Calculated properties

fluorite cadmium fluoride (space group Fm-3m), at 8 gigapascals by GW (G0W0@PBE) → calculated minimum vertical band gap 6.381 eV [experiment: CdF2 (Fm-3m) at ambient pressure: smallest direct gap = 8.4 eV]
La2ScAlO6 (space group P4/mmm) by AM05 → calculated minimum vertical band gap 2.869 eV
MgNaSb (space group P4/nmm) by HSE06 → calculated minimum vertical band gap 1.746 eV
HfGeSiS6 (space group P2) by HSE06@PBE → calculated minimum vertical band gap 2.519 eV
PbHfSr2O6 (space group P4/m) by WC → calculated minimum vertical band gap 1.543 eV
BaZrS3 (space group P63/mmc) by r²SCAN → calculated minimum vertical band gap 0.268 eV [experiment: BaZrS3 (Pnma): band gap = 1.78 eV (powder, diffuse reflectance)]
ordered Ti0.5Hf0.5O2 (space group Pmma) by HSEsol → calculated minimum vertical band gap 5.327 eV
LiNbO3-type zinc metagermanate (space group R3c) by HSE06@PBE → calculated minimum vertical band gap 3.586 eV
ordered BiTe0.5Se0.5 (space group P3m1), (0001) plane strained biaxially by +2.25%, remaining dimensions unchanged by r²SCAN+D4 (remark: doubtful: the gap is so narrow that the bands may be crossed or inverted) → calculated minimum vertical band gap 0.187 eV
ordered Mg0.75Cd0.25S (space group P-43m), -4.5% isotropic strain within the (111) plane by PBEsol → calculated minimum vertical band gap 2.503 eV
PbZnSeTe (space group P3m1) by HSE06@PBE → calculated minimum vertical band gap 1.891 eV
ordered Zn0.5Hg0.5S0.75Se0.25 (space group Pmm2) by HSE06@PBE → calculated minimum vertical band gap 1.183 eV